As measured, TaPt3 (Pmmn) has a volume of 15.39 Å³/atom (diffraction). orthorhombic TaPt3 in Pmmn, #59 was studied in r2SCAN meta-GGA, where its cell volume per atom equals 15.6 Å³ per atom.
Within r2SCAN meta-GGA, HfPd5Si in Cmmm is found to have a cell volume per atom of 15.5 Å³ per atom.
Within r2SCAN meta-GGA, mixed-valence perovskite CsAuBr3 is found to have a cell volume per atom of 34.9 Å³ per atom.
Within DFT (PBEsol), monoclinic YScTa2Ir4SbP3 in Pm, #6 is found to have a cell volume per atom of 18.3 Å³ per atom.
Within PET-MAD-S 1.6 (machine-learned potential), monoclinic Mg2Hg3SSe4 in Cm, #8 is found to have a cell volume per atom of 27.6 Å³ per atom.
Within vdW-DF2, monoclinic TaWS3Se in Pm, #6 is found to have a cell volume per atom of 21.7 Å³ per atom.
CaAl2Se2Te2 in Cccm was studied in HSE06 hybrid DFT, where its cell volume per atom equals 28.9 Å³ per atom.
Measurements on ScCu2Ga (Fm-3m) find a volume of 14.59 Å³/atom (diffraction). Heusler ScCu2Ga in Fm-3m, #225 was studied in PET-OMAD-S (machine-learned potential), where its cell volume per atom equals 14.2 Å³ per atom.
Within r2SCAN meta-GGA, ZrTiGe in Ima2 is found to have a cell volume per atom of 18.2 Å³ per atom.
Within r2SCAN meta-GGA, rhombohedral Au2Cu3InSn6 in R-3, #148 is found to have a cell volume per atom of 21.6 Å³ per atom.
Within HSE06 hybrid DFT, monoclinic Pd3Se4 in C2/m, #12 is found to have a cell volume per atom of 19.5 Å³ per atom.
rhombohedral In3Ga2As4Sb in R3m, #160 was studied in r2SCAN meta-GGA, where its cell volume per atom equals 27.5 Å³ per atom.
Within DFT (PBEsol), monoclinic AlGa4P2As3 in Cm, #8 is found to have a cell volume per atom of 21.7 Å³ per atom.
orthorhombic RuRh5Al6 in Immm, #71 was studied in r2SCAN+D3(BJ)-ATM, where its cell volume per atom equals 13.1 Å³ per atom.
Within PET-OMat-S+D3(BJ) (machine-learned potential), monoclinic In3GaTeSe3 in Pm, #6 is found to have a cell volume per atom of 29.5 Å³ per atom.
Within PET-OMAD-S (machine-learned potential), BaPdGaGe2 in Fmm2 is found to have a cell volume per atom of 21.3 Å³ per atom.
monoclinic TaNb7N12 in Pm, #6 was studied in PET-OMAD-S (machine-learned potential), where its cell volume per atom equals 9.8 Å³ per atom.
rhombohedral InAl3N4 in R3m, #160 was studied in DFT (PBEsol), where its cell volume per atom equals 11.7 Å³ per atom.
When InSb (F-43m) is measured, the volume is 33.98 Å³/atom (diffraction). InSb in P4/nmm was studied in MACE-MPA-0 (machine-learned potential), where its cell volume per atom equals 31.2 Å³ per atom.
monoclinic TiAgAl5 in Cm, #8 was studied in HSE06 hybrid DFT, where its cell volume per atom equals 16.6 Å³ per atom.
orthorhombic MoGa2SbO8 in Cmmm, #65 was studied in MACE-MPA-0 (machine-learned potential) (remark: not the ground state), where its cell volume per atom equals 11.2 Å³ per atom.
Within SevenNet-l3i5 (machine-learned potential), tetragonal HfTi4C2N3 in I4mm, #107 is found to have a cell volume per atom of 10.3 Å³ per atom.
trigonal Cd5ZnTe6 in P31m, #157 was studied in r2SCAN meta-GGA, where its cell volume per atom equals 34.1 Å³ per atom.
triclinic Ta5Pd in P-1, #2 was studied in r2SCAN meta-GGA, where its cell volume per atom equals 17.5 Å³ per atom.
Within r2SCAN meta-GGA, Pd3AgO6 in Cmmm is found to have a cell volume per atom of 11.5 Å³ per atom.
Within MACE-MPA-0 (machine-learned potential), orthorhombic Co3PdNi in Cmcm, #63 is found to have a cell volume per atom of 12.0 Å³ per atom.
orthorhombic Yb2Ni4As3P in Amm2, #38 was studied in MACE-MPA-0 (machine-learned potential), where its cell volume per atom equals 15.7 Å³ per atom.
Within r2SCAN+D3(BJ), ZrS2Br2 in P-1 is found to have a cell volume per atom of 26.4 Å³ per atom.
Within HSE06 hybrid DFT, Na2LaSbTe4 in P2/m is found to have a cell volume per atom of 33.3 Å³ per atom.
Al2AsN in Cm was studied in DFT (PBEsol), where its cell volume per atom equals 15.4 Å³ per atom.
Within DFT (PBEsol), Zn3Cd3B2P2O14 in P1 is found to have a cell volume per atom of 12.0 Å³ per atom.
Within DFT (PBEsol), tetragonal CaMnRhP2 in I-4m2, #119 is found to have a cell volume per atom of 14.9 Å³ per atom.